Simulation summary

Measurements on B4ErRh4 (I41/acd) find a volume of 11.45 Å³/atom (diffraction).
Task: estimate the r2SCAN result for body-centered tetragonal B₄ErRh₄.
Answer: volume 12 Å^3/atom

Q: What does r2SCAN+rVV10 give for Ag<sub>3</sub>AsF<sub>6</sub>I<sub>2</sub> (C2/m)?
A: The volume is 19 Å^3/atom.

Task: estimate the r2SCAN+U result for CoNiY<sub>2</sub>O<sub>6</sub> (R-3).
Answer: volume 11 Å^3/atom

As measured, C7H7N3O3 (Pmn21) has a volume of 10.04 Å³/atom (100 K, diffraction).
Task: estimate the r2SCAN+rVV10 result for C<sub>7</sub>H<sub>7</sub>N<sub>3</sub>O<sub>3</sub> (Pmn2<sub>1</sub>).
Answer: volume 10 Å^3/atom

Q: What does r2SCAN give for RuSi (P2<sub>1</sub>/c)?
A: The volume is 13 Å^3/atom.

Task: estimate the r2SCAN result for TiPt5Zn2 (I4/mmm).
Answer: volume 15 Å^3/atom

Task: estimate the r2SCAN+rVV10 result for TiTeS (P3m1).
Answer: volume 23 Å^3/atom

Task: estimate the r2SCAN+rVV10 result for NdPrO<sub>2</sub>Br<sub>2</sub> (P4mm).
Answer: volume 21 Å^3/atom